Compound; Symmetry; Case; Method; Remark; Result; observed
GeSiSb2Cl2; Pmm2, #25; -; r2SCAN+D3(BJ); -; "mass per unit volume 3.901 g/cm³; mean NN distance 2.441 Å; a 3.893 Å; cell length b 3.958 Å; c-axis length 11.47 Å; average distance from the Sb site to its 2 nearest neighbors 2.570 Å"; -
TiTaAgCu2; I4mm; -; DFT (PBEsol); -; formation energy 0.1 eV atom⁻¹; -
copper(I) sulfide; F-43m, #216; -; DFT (PBEsol); -; volume 14 Å³/atom; Cu2S (P43212): volume 15.02 Å³/atom (diffraction)
HfSSe; -; 2D sheet, biaxial strain ε_∥ = +2.4%; GLLB-SC; -; computed band gap 2.0 eV; -
CoNi2Cu; P4mm; -3% biaxial strain in the (001) plane, other dimensions held; EAM (force field); -; "E_strain 25.34 meV atom⁻¹; avg. in-plane stress (+ = tension) -13.06 GPa"; -
indium nitride; -; -0.75% [1-100] uniaxial strain; r2SCAN meta-GGA; -; lowest zone-center optical phonon frequency (negative if imaginary) 85.98 cm^-1; -
VSn3S8; P2/m, #10; -2.4% axial strain along [010] at fixed cross-section; PBE+D3(BJ); -; "electronic DOS in a window of about ±0.4 eV centered on the Fermi energy 0.306 states/eV per atom; spin polarisation in the vicinity of the Fermi level 45.72 %; maximum site-projected spin moment 0.716 μ_B; E_strain 5.246 meV atom⁻¹; σ (uniaxial, tension positive) -3.344 GPa"; -
β-silicon nitride; -; applied [1-100]–[11-20] shear of +3%; DFT-LDA; -; computed band gap 4.0 eV; unstrained Si3N4 (amorphous): band gap 5.0 eV (stoichiometric)
PbHgTe2; R-3m, #166; -; DFT-LDA; without LO-TO splitting; highest-frequency Γ mode without LO–TO splitting 122 cm^-1; -
CaCu5-type LaCo5; P6/mmm, #191; -0.5% [1-100] uniaxial strain; DFT (PBEsol); -; "a 4.930 Å; c-axis length 3.941 Å; mass per unit volume 8.647 g/cm³; mean NN distance 2.499 Å; minimum distance from Co to its nearest neighbors 2.425 Å; longest Co bond length in the first coordination shell 2.479 Å"; "unstrained LaCo5 (CaCu5 type, P6/mmm): a = 5.1, c = 3.968 Å; unstrained LaCo5 (P6/mmm): density 8.03 g/cm³ (approximate)"
ordered Hg0.5Zn0.5S; R3m, #160; -; HSE06 hybrid DFT; -; computed direct band gap 1.345 eV; -
NaBiS2; P4/mmm; -; PBE+D3(BJ); -; formation energy -0.8 eV atom⁻¹; -